Formula, Symmetry, Case, lab value, Method, Cell volume per atom [Å^3/atom]
Hf3GeO8, P-4m2, -, -, DFT-PBEsol, 11
TiZrBa2O6, P4/mmm, -3% uniaxial strain along [110], -, rigid-ion Morse (force field), 14
FeGa3, P42/mnm, -, volume = 16.12 Å³/atom (diffraction), DFT-PBEsol, 16
MnY2BaO5, Immm, -, -, PET-OMat-S (machine-learned potential), 15
NiCoAl, F-43m, -, -, PET-OMat-S (machine-learned potential), 14
SnCdGe2O7, C2, -, -, DFT (r2SCAN), 13
Al2InSc3N6, P3m1, at 6 GPa, -, DFT-PBEsol, 10
WPb2, P6222, -, -, EAM (force field), 26
In3GaP4, I-43m, -, -, PET-MAD-S 1.6 (machine-learned potential), 20
Mn5Zn5B2, C2, -, -, DFT-PBE, 13
KInP2S7, C2, +3% biaxial strain in the (010) plane, unstrained KInP2S7 (C2): volume = 24.74 Å³/atom (diffraction), DFT (r2SCAN), 27
CaSrNCl, R3m, +1.2% biaxial strain in the (0001) plane, -, DFT-PBEsol, 21
Hf3NbO8, Amm2, -, -, DFT-PBE, 11
Mo2Re2ZnAl, Cm, -, -, DFT-PBE, 15
Zn2SnCdO4, Imm2, at 2.5 GPa, -, PBE+D3(BJ), 15
ReMo3S8, P-6m2, -1% uniaxial strain along [11-20], -, GFN1-xTB (tight binding), 18
ZrTiO4, Cmmm, -0.75% uniaxial strain along [001], -, DFT (LDA), 11
AuCs2AsCl6, P4/mmm, -, -, PET-MAD-S 1.6 (machine-learned potential), 29
Fe6NbGe6, P6/mmm, -, volume = 13.40 Å³/atom (diffraction), DFT-PBE, 14
Al2GaInS5O, P1, -3% biaxial strain in the (001) plane, -, DFT-PBEsol, 18
NaCl-type YAs, -, -2.25% uniaxial strain along [001], unstrained YAs (Fm-3m): volume = 24.21 Å³/atom (diffraction), CHGNet 0.3.0 (machine-learned potential), 24
MoVN2, P-3m1, -, -, DFT-PBEsol, 9
Li2HfO3, C2/m, -, -, DFT (LDA), 10
ZrCs2Br3I3, R3m, -, -, DFT-PBEsol, 39
GeAl2Te4, R-3m, -, -, rev-vdW-DF2, 28
RbOH, P2_1/m, -, -, PET-MAD-S 1.6+D3(BJ) (machine-learned potential), 16
V2GeO4F2, Pnma, -2% biaxial strain in the (100) plane, unstrained V2GeO4F2 (Pnma): volume = 11.33 Å³/atom (diffraction), DFT-PBEsol, 11
anatase TiO2, I41/amd, -, volume = 11.17 Å³/atom (diffraction), Buckingham (force field), 11
tetragonal InLiO2, -, -2.4% biaxial strain in the (001) plane, -, PET-MAD-S 1.6 (machine-learned potential), 11
ZrHf2GeO8, Pmm2, -, -, SevenNet-l3i5 (machine-learned potential), 11
AgCo, P-6m2, -3.6% uniaxial strain along [11-20], -, SevenNet-0 (machine-learned potential), 14
GaCdPtLi, F-43m, -, -, DFT-PBEsol, 15